Formula & Space group & System & expt. & Functional & Remark & Result \\
\hline
AlAu3 & Imm2 & - & - & RPA@r²SCAN & doubtful: it includes the strain energy of another functional's geometry & energy of formation -0.20 eV per atom \\
CdSrBaAs2 & Cmc21 & biaxially strained by -2% in the (001) plane & - & DFT (r2SCAN) & without LO-TO splitting & top optical phonon 185 cm⁻¹ \\
B8 barium oxide & - & -1.2% [1-100] uniaxial strain & unstrained BaO (Fm-3m): highest zone-centre phonon 146 cm⁻¹ (infrared TO mode) & SG4 & without LO-TO splitting & top optical phonon 426 cm⁻¹ \\
Li3NbO4 (lithium orthoniobate) & I4/mmm & - & - & DFT (r2SCAN) & without LO-TO splitting & top optical phonon 697 cm⁻¹ \\
In3BN2SbP & Cm & - & - & DFT (PBEsol) & - & volume 18.5 Å³ per atom \\
Zr4Se3S & I4mm & - & - & vdW-DF3-opt1 & - & density of states within about 0.4 eV of the Fermi level 0.616 states/eV per atom; energy of mixing from ZrS and ZrSe in the P4/nmm structure 13.22 meV/atom \\
Zr2RhNiCu2Al2 & P-4m2 & - & - & PET-OMat-S (machine-learned potential) & without LO-TO splitting & top optical phonon 279 cm⁻¹ \\
Co2CaSi2 & I4/mmm & +3% [110] uniaxial strain & - & hybrid DFT (HSE06) & - & lowest optical phonon at the zone centre (negative if imaginary) 198.5 cm⁻¹ \\
Sb2SO6 & C2/c & under biaxial strain of -2.25% in the (010) plane, other dimensions fixed & - & DFT (PBEsol) & - & energy relative to the unstrained cell 4.690 meV/atom; mean in-plane stress, positive in tension -2.725 GPa \\
Cu2Y2Mg2As3P & Cm & - & - & PET-MAD-S 1.6 (machine-learned potential) & without LO-TO splitting & top optical phonon 340 cm⁻¹ \\
Zn2Hg2MgTe5 & R3m & - & - & PET-MAD-S 1.6 (machine-learned potential) & - & lowest optical phonon at the zone centre (negative if imaginary) 19.57 cm⁻¹ \\
LaSc2InN4 & P4/mmm & on the lattice of YSc2InN4 & - & DFT (PBEsol) & - & density of states within about 0.2 eV of the Fermi level 0.241 states/eV per atom \\
Ca3AsIBr2 & P4/mmm & - & - & DFT (r2SCAN) & without LO-TO splitting & top optical phonon 209 cm⁻¹ \\
Ba3CaO4 & Cmmm & - & - & SOGGA & - & lowest optical phonon at the zone centre (negative if imaginary) -113.8 cm⁻¹; mean electronic relative permittivity 4.320; long-wavelength refractive index (mean over directions) 2.079 \\
half-Heusler RuZrTe & - & - & - & hybrid DFT (HSE06) & - & calculated band gap 1.89 eV \\
Mo2NbSi6 & C222 & - & - & PET-OMat-S (machine-learned potential) & - & volume 13.9 Å³ per atom \\
SnCs2Cl5Br & I4mm & - & - & PBE0 & - & calculated band gap 4.27 eV \\
WV5N6 & P-62m & - & - & DFT (PBEsol) & - & transverse speed of sound in a polycrystal 5.899 km/s; elastic Debye temperature 943.1 K \\
TaNb2Mo2Rh & I4mm & at 8 GPa & - & DFT (PBEsol) & - & calculated band gap 0.00 eV \\
SnRuMg & Pmmm & fixed MgRuGa cell & - & PET-OMat-S (machine-learned potential) & - & lowest optical phonon at the zone centre (negative if imaginary) 113.9 cm⁻¹ \\
Ti2N & R-3m & - & Ti2N (P42/mnm): formation enthalpy -397.4 kJ/mol (handbook value quoted as experimental) & DFT-LDA & - & energy of formation -1.58 eV per atom \\
3R-tungsten disulfide & R3m & biaxially strained by +1.5% in the (0001) plane & unstrained WS2 (3R, R3m): optical gap 2.07 eV & r²SCAN+D3(BJ) & - & calculated band gap 0.89 eV \\
GaCo2Y3 & P4/mmm & biaxially strained by -2.25% in the (001) plane & - & LDA (VWN) & - & net moment 0.14 μB per atom \\
TiPt2Se4Te2 & P-3m1 & - & - & optB88-vdW & - & net moment 0.02 μB per atom \\